## α-silicon nitride, Ge_Si defect (site 2 of 2), on 1 of 12 sublattice sites
PBE results
lattice constant a: 7.857 Å
lattice constant c: 5.685 Å
mean distance from the doped site to its 4 nearest neighbours: 1.836 Å
change in volume per atom: 1.571 %

## rock-salt lanthanum monosulfide (space group Fm-3m)
PBEsol results
lattice constant a: 5.803 Å
density: 5.812 g/cm³
mean distance to the nearest neighbour: 2.901 Å
shortest distance between two atoms: 2.901 Å
lab value: a = 5.854 Å, density = 5660 kg/m³

## PtMoS3Se (space group Pm)
rVV10 results
lattice constant a: 5.857 Å
lattice constant b: 3.476 Å
lattice constant c: 6.234 Å
density: 6.115 g/cm³
mean distance to the nearest neighbour: 2.430 Å
β of the conventional cell: 94.07 °

## AlGa3O6 (space group Cm), Si_Ga defect (site 3 of 3), on 1 of 9 sublattice sites
PBEsol results
lattice constant a: 12.27 Å
lattice constant b: 3.005 Å
lattice constant c: 5.756 Å
mean distance from the doped site to its 4 nearest neighbours: 1.666 Å
change in volume per atom: 0.754 %

## ReMoS4 (space group Pmma)
PBE+D3(BJ) results
lattice constant a: 12.06 Å
lattice constant b: 3.110 Å
lattice constant c: 5.445 Å
density: 6.674 g/cm³
mean distance to the nearest neighbour: 2.388 Å
mean spacing of the layers: 6.030 Å

## PdTiMoS6 (space group Cm), Sb substituting for S (site 4 of 6), 1 in 18
r2SCAN+D3(BJ) results
remark: doubtful
lattice constant a: 11.74 Å

## Ga2AlAsSb2 (space group Cm)
PBE results
lattice constant a: 15.92 Å
lattice constant b: 4.283 Å
lattice constant c: 10.20 Å

## CuAl (space group R-3m)
LDA results
lattice constant a: 2.729 Å
lattice constant c: 12.04 Å

## GaCs3Cl6 (space group Fm-3m)
PBEsol results
lattice constant a: 11.06 Å
density: 3.343 g/cm³
mean distance to the nearest neighbour: 2.761 Å
mean distance from Cs to its 6 nearest neighbours: 3.674 Å

## AlNbO4 (space group Cmmm)
LDA results
lattice constant a: 6.340 Å
lattice constant b: 6.448 Å
lattice constant c: 2.961 Å
density: 5.045 g/cm³
mean distance to the nearest neighbour: 1.924 Å
shortest distance between two atoms: 1.916 Å

## Ti4V3MoN4 (space group Pmm2)
PBEsol results
lattice constant a: 3.928 Å
lattice constant b: 4.192 Å
lattice constant c: 8.523 Å

## HfSrLi2Ge2 (space group P-62m), Bi_Ge defect (next to 6 Li), on 1 of 12 sublattice sites
PBE results
lattice constant a: 6.929 Å
lattice constant c: 8.972 Å
mean distance from the doped site to its 6 nearest neighbours: 2.802 Å
change in volume per atom: 1.308 %